Computed values

(112̄0) hexagonal MoRuN₂ surface (P6₃/mmc), 7.1 Å thick film
functional: optB88-vdW
workfunction: 4.97 eV

(001) FeB-type TiSi surface (Pnma), 5.0 Å thick film
functional: DFT (PBEsol)
workfunction: 4.36 eV

(010) orthorhombic WSiGe surface (Pmmn), 16.1 Å thick film
functional: DFT (PBE)
workfunction: 4.49 eV

CaBi2 (Cmcm), (001) surface, 11.3 Å film
functional: rSCAN
workfunction: 3.93 eV

(100) orthorhombic ordered Ta₀.₅Nb₀.₅As₀.₅P₀.₅ surface (Imm2), 5.0 Å thick film
functional: optB88-vdW
workfunction: 4.92 eV

3R graphite (C), sheet, thickness 1 layer
functional: DFT (PBEsol)
workfunction: 4.35 eV
lab value: C (graphene, P63/mmc): work function = 4.46 eV (monolayer, threshold X-PEEM)

(111) cubic AuBi₂ surface (Fm3̄m), 4.1 Å thick film
functional: DFT (PBE)
workfunction: 4.01 eV

TiS, (11-20) film, about 11 Å thick, with Se for the outermost S
functional: PW91
workfunction: 3.77 eV

monoclinic WReS₄ (Cm), sheet, thickness 1 layer
functional: LDA+SOC
workfunction: 4.68 eV

(112̄0) hexagonal CoCu surface (P6̄m2), 3.7 Å thick film
functional: DFT (PBE)
workfunction: 4.47 eV

(111) bcc Fe surface (Im3̄m), 5.6 Å thick film
functional: DFT (PBEsol)
workfunction: 4.11 eV
lab value: work function = 4.81 eV ((111) face)

(010) monoclinic TiMoAl₆ surface (C2/m), 5.7 Å thick film
functional: r2SCAN+D3(BJ)-ATM
workfunction: 4.44 eV